Calculated properties

r²SCANh run on 3C-SiC (space group F-43m) finished: theoretical minimum direct energy gap = 5.751 eV; vs expt.: smallest direct gap = 6.0 eV (cubic, 300 K)
PBEsol run on tetragonal ZrSi2C3 (space group I-4m2, No. 119) finished: theoretical minimum direct energy gap = 0.210 eV
B3LYP run on low cristobalite (silica) finished: theoretical minimum direct energy gap = 7.533 eV; vs expt.: SiO2 (P42/mnm): optical gap = 8.75 eV (single crystal, 290 K, optical absorption threshold)
HSE06@PBE run on rhombohedral CdZnPbGeO6 (space group R3, No. 146), in the unit cell of CdZnSnGeO6 finished: theoretical minimum direct energy gap = 2.394 eV
r²SCAN+rVV10 run on orthorhombic La3ScAl2O9 (space group Cmmm, No. 65) finished: theoretical minimum direct energy gap = 3.722 eV
PBE+SOC run on indium monosulfide, nanosheet finished: theoretical minimum direct energy gap = 1.755 eV
mBJ run on monoclinic ordered Sn0.5Si0.5O2 (space group P2_1, No. 4), +3.6% [100] uniaxial strain, lateral dimensions fixed finished: theoretical minimum direct energy gap = 4.695 eV
HSE06@PBE run on monoclinic ordered Ge1.5Si1.5N4 (space group C2, No. 5), uniaxially strained by -3% along [001] finished: theoretical minimum direct energy gap = 4.584 eV
HSE06 run on tetragonal Sr2PbTi3O9 (space group P4/mmm, No. 123) finished: theoretical minimum direct energy gap = 3.357 eV
HSE06 run on monoclinic ordered Ge0.75Si0.25O2 (space group P2/m, No. 10) finished: theoretical minimum direct energy gap = 4.238 eV
GW (G0W0@PBE) run on orthorhombic tin monosulfide (space group Pnma, No. 62), uniaxially strained by -2% along [001] finished: theoretical minimum direct energy gap = 1.043 eV; vs expt.: unstrained SnS (alpha-SnS, orthorhombic Pnma): smallest direct gap = 1.3 eV (single crystal, 300 K, spectroscopic ellipsometry)
r²SCAN run on ellisite (Tl3AsS3), P = 4 GPa finished: theoretical minimum direct energy gap = 0.818 eV
BLYP run on K2NiF4-type Sr2ZrO4, -4.5% biaxial strain in (001), no Poisson relaxation finished: theoretical minimum direct energy gap = 3.630 eV
r²SCAN run on orthorhombic MgZnHgTe3 (space group Imm2, No. 44) finished: theoretical minimum direct energy gap = 1.119 eV
HSE06@PBE run on monoclinic SnCO4 (space group Cc, No. 9), (001) biaxial strain, ε = -1% finished: theoretical minimum direct energy gap = 4.325 eV
PBEsol run on wurtzite gallium nitride finished: theoretical minimum direct energy gap = 2.057 eV; vs expt.: band gap = 3.45 eV (hexagonal)
GW (G0W0@PBE) run on SeS2 (space group C2), at 2 GPa finished: theoretical minimum direct energy gap = 1.856 eV
PBE run on tetragonal Li5AgO2S (space group P4/mmm, No. 123), uniaxially strained by +1.5% along [100] finished: theoretical minimum direct energy gap = 2.579 eV
PBE run on trigonal MgZn2O3 (space group P3m1, No. 156), P3m1-ordered, unlike-pair fraction 17% finished: theoretical minimum direct energy gap = 1.193 eV; vs expt.: MgZn2O3 (alloy, P63mc): band gap = 3.99 eV (film, optical transmission)
HSE06@PBE run on AlH3 (space group R-3c) finished: theoretical minimum direct energy gap = 3.375 eV; vs expt.: optical gap = 3.72 eV (powder, UV-vis diffuse reflectance absorption edge)
LDA run on tetragonal Cs2PbSnCl6 (space group P4/m, No. 83), P = 4 GPa finished: theoretical minimum direct energy gap = 0.666 eV
GLLB-SC run on trigonal titanium dioxide (space group P3_121, No. 152) finished: theoretical minimum direct energy gap = 5.802 eV; vs expt.: TiO2 (anatase, I41/amd): smallest direct gap = 3.5 eV
r²SCAN run on orthorhombic ZnScAlO4 (space group Imma, No. 74) finished: theoretical minimum direct energy gap = 4.046 eV
LDA run on rhombohedral cadmium iodide (space group R-3m, No. 166) finished: theoretical minimum direct energy gap = 1.888 eV; vs expt.: CdI2 (P63mc): smallest direct gap = 3.8 eV (at an unstated temperature, by optical reflectivity, on a single crystal)